- Cr3Te4 (C2/m): r²SCAN formation energy -0.46 eV per atom
- N2O4 (nitrogen tetroxide) (Im-3, no. 204): r2SCAN+rVV10 volume 16.9 Å³ per atom; vs measured: N2O4 (P21/c): volume = 13.54 Å³/atom (228 K, diffraction)
- cubic Laves phase ScNi2, (210) face, ISPIN = 1: r²SCAN surface energy 2.12 J/m²
- SmVO3 (Pnma): r2SCAN+U bulk modulus 198 GPa
- MoRu3 (P6_3/mmc, no. 194), (10-10) face: r²SCAN work function 4.73 eV
- CeAu2In (Fm-3m, no. 225): PBEsol (remark: the magnetic order is undecided) largest atomic moment 0.49 μB, magnetisation 0.08 T, size of the spin polarisation at Fermi level 40 %, lead of parallel spins over the best other order 4 meV per magnetic atom
- Lu3TlC2 (P6_3/mmc, no. 194): r²SCAN volume 19.2 Å³ per atom
- BaSeF6 (P1): r²SCAN formation energy -2.71 eV per atom